DFT results

AsPN2Cl4 [Cm, monoclinic], uniaxial [010] strain of +3%
functional: PBE+D3(BJ)
longest distance from As to its first shell of neighbours: 1.753 Å
mean transverse strain: -0.007 %

La2ScAlO6 [C2/m], on the lattice of La2LuAlO6
functional: DFT-PBEsol
hole mass (harmonic mean over directions): 1.408 m_e

Al2NP [R3m, rhombohedral], uniaxial [1-100] strain of +0.8%
functional: DFT-HSE06
computed band gap: 0.3 eV

TaNbO5 [I4mm, tetragonal]
functional: PET-OMAD-S (machine-learned potential)
volume: 19 Å³ per atom

GaAlB2N4 [Cm, monoclinic], (100) biaxial strain, ε∥ = -3%, ε⊥ = 0
functional: r²SCAN+D3(BJ)
computed smallest direct gap: 4.635 eV

OsFeSb3As [Pm, monoclinic], uniaxial [010] strain of +1.5%
functional: DFT-r2SCAN
density of states within about 0.2 eV of the Fermi level: 0.136 states/eV per atom

inverse perovskite Ti3InC
functional: DFT-PBEsol
volume: 15 Å³ per atom

Ti2AlRuO6 [R3, rhombohedral]
functional: DFT-PBEsol
spin polarisation near the Fermi level: 74.71 %
largest spin moment on one atom: 0.350 μB

Co2RhNiP2 [P-62m, hexagonal]
functional: vdW-DF-cx
magnetic moment: 0.1 μB per atom

Rb2CrO3 [Cmce, orthorhombic]
functional: PBE+U
largest spin moment on one atom: 1.920 μB

Pd5Ga3 [Pbam, orthorhombic]
functional: DFT-PBE
volume: 15 Å³ per atom
expt.: volume = 14.35 Å³/atom (diffraction)

Ni2AuSn [P42/mmc, tetragonal]
functional: DFT-PBEsol
density of states within about 0.4 eV of the Fermi level: 0.610 states/eV per atom

rock-salt germanium(II) selenide, under 6 GPa
functional: MACE-MPA-0 (machine-learned potential)
volume: 21 Å³ per atom
expt.: GeSe (Pnma) at ambient pressure: volume = 22.57 Å³/atom (diffraction)

MoSeTe [P-6m2, hexagonal]
functional: DFT (LDA)
lowest optical phonon at the zone centre (negative if imaginary): 29.68 cm⁻¹

Au2BiScO4 [P-3m1, trigonal]
functional: DFT-PBEsol
electron effective mass: 0.49 electron masses

copper(I) gallium oxide [P3m1, trigonal]
functional: SevenNet-l3i5 (machine-learned potential)
shear modulus (Hill average): 21.74 GPa
Young's modulus (Hill average): 61.32 GPa
elastic constant C11: 140.1 GPa
elastic constant C12: 91.05 GPa
elastic constant C13: 98.22 GPa
elastic constant C33: 185.5 GPa